Calculated properties

* AlGa3N2Sb2 (space group No. 6): PET-OMat-S (machine-learned potential) formation enthalpy -0.12 eV per atom
* Zn3S2Se (space group No. 115): Stillinger-Weber (force field) atomic volume 20.8 Å³/atom
* Ti5Rh (space group C2/m), +1.12% shear strain between [001] and [010]: r²SCAN ⟨d_NN⟩ 2.666 Å, shortest bond length from Rh to its first coordination sphere 2.598 Å, longest Rh–X distance (X = first-shell neighbor) 3.338 Å
* Ni3Au4Mn2 (space group No. 12): HISS calculated band-gap energy 0.00 eV
* Hg5S3Se2 (space group Cm), +0.8% uniaxial strain along [010]: r²SCAN cell length a 14.16 Å, b 4.306 Å, cell parameter along the c axis 10.44 Å, density ρ 7.571 g cm⁻³, ⟨d_NN⟩ 2.589 Å, shortest bond length from Hg to its first coordination sphere 2.564 Å
* Nb2PdSe4 (space group C2/m): PET-MAD-S 1.6 (machine-learned potential) compression modulus 80 GPa
* Pd7Sb (space group No. 225): PET-OMat-S (machine-learned potential) compression modulus 149 GPa
* triclinic bismuth niobate, +1% biaxial strain in the (010) plane, other dimensions held: PBEsol (remark: doubtful) directionally averaged hole effective mass (harmonic mean) 1.305 m₀
* BiBa2Cl (space group No. 166): PBEsol directionally averaged hole effective mass (harmonic mean) 0.426 m₀, shear modulus (VRH average) 12.22 GPa, VRH-averaged elastic modulus E 30.79 GPa, elastic stiffness c11 45.49 GPa, elastic stiffness c12 17.73 GPa
* Mo4Ru6CoNi (space group Cm), +0.75% uniaxial strain along [001]: r²SCAN DOS within ~0.4 eV of E_F 0.993 states/eV per atom, E_strain 0.683 meV per atom, σ_uniaxial (tensile > 0) 2.231 GPa
* Ni3PdPt4Sn4 (space group Cm): r²SCAN atomic volume 16.5 Å³/atom
* H4MnO2Cl2 (space group No. 12), +1.5% uniaxial strain along [001]: mBJ (remark: not the ground state) total magnetic moment per atom 0.56 μB/atom
* c-boron nitride, +2.4% shear strain between [110] and [001]: r²SCAN calculated minimum direct band gap 9.085 eV; vs experimental value: BN (hexagonal (layered), P63/mmc): smallest direct gap = 6.42 eV (film, 300 K, photocurrent excitation spectroscopy)
* V5Zr4 (space group No. 139), spins alternating (001) planes: PBEsol atomic volume 16.9 Å³/atom
* CoAl2Nb (space group No. 139), spins alternating (110) planes: PBEsol total magnetic moment per atom 0.00 μB/atom
* SnZrHf2S8 (space group No. 1), at 0.5 GPa: LDA calculated band-gap energy 0.40 eV
* PdNiZr4P2 (space group No. 6): r²SCAN average distance from the Ni site to its 2 nearest neighbors 2.325 Å
* Sc8Ge2N2Se3S (space group No. 12): BEEF-vdW DOS within ~0.4 eV of E_F 0.360 states/eV per atom
* CuV7 (space group No. 139): PET-OMAD-S (machine-learned potential) shear modulus (VRH average) 29.91 GPa, VRH-averaged elastic modulus E 84.78 GPa, elastic stiffness c11 221.6 GPa, elastic stiffness c12 148.4 GPa, elastic stiffness c13 146.7 GPa, elastic stiffness c33 213.4 GPa
* SnIn4C2Se (space group No. 187): PET-OMat-S (machine-learned potential) compression modulus 70 GPa
* Rh4Co (space group No. 87): r²SCAN elastic stiffness c13 199.0 GPa, elastic stiffness c33 352.8 GPa, elastic stiffness c44 161.4 GPa, maximum site-projected spin moment 2.243 μB, ν_H 0.300, aggregate compressional wave velocity V_P 5.858 km s⁻¹
* D022 Pd3Nb (space group No. 139): PET-MAD-S 1.6 (machine-learned potential) atomic volume 15.3 Å³/atom; vs experimental value: volume = 15.01 Å³/atom (diffraction)
* C4H7BrINTe2 (space group No. 9): r2SCAN+D4 atomic volume 15.9 Å³/atom
* Cr4W4Ta (space group No. 139): SevenNet-0 (machine-learned potential) atomic volume 14.3 Å³/atom
* PdCo2La6 (space group No. 162), P-31m order with 67% unlike pairs: r²SCAN atomic volume 33.1 Å³/atom
* Si3Ge5 (space group R3m), +3% biaxial strain in the (0001) plane, other dimensions held: r2SCAN+rVV10 calculated band-gap energy 0.30 eV
* Sc2AgLiSe4 (space group No. 82): r²SCAN (remark: doubtful) directionally averaged hole effective mass (harmonic mean) 1.903 m₀
* Mo2Co5NiAl4 (space group I4/mmm): HSE12s DOS within ~0.4 eV of E_F 0.280 states/eV per atom
* chalcopyrite copper gallium sulfide, -3% uniaxial strain along [110]: PBEsol+D3 directionally averaged hole effective mass (harmonic mean) 0.399 m₀; vs experimental value: unstrained CuGaS2 (I-42d): hole mass = 0.69 m_e (single crystal, Hall-effect analysis)
* Bi2Si3O9 (space group No. 176), at 6 GPa: PBEsol conduction-band effective mass 1.03 m₀
* RhIn3 (space group Pnma): MACE-MPA-0 (machine-learned potential) atomic volume 21.3 Å³/atom
* BaTaCoO6 (space group P312): PBEsol formation enthalpy -2.14 eV per atom